We ran DFT (LDA) on trigonal Al₂GaN₃ (space group No. 156) (under biaxial strain of -3% in the (0001) plane) and found that its computed E_g^dir is 2.824 eV. Experiment gives Al2GaN3 (alloy, P63mc) a band gap of 4.87 eV (film, optical transmittance and reflectance).

When rhombohedral MnZnS₂ (space group No. 160) (constrained to the CdMnS₂ lattice) is calculated with DFT (PBEsol), the total magnetic moment per atom is 1.25 μB/atom.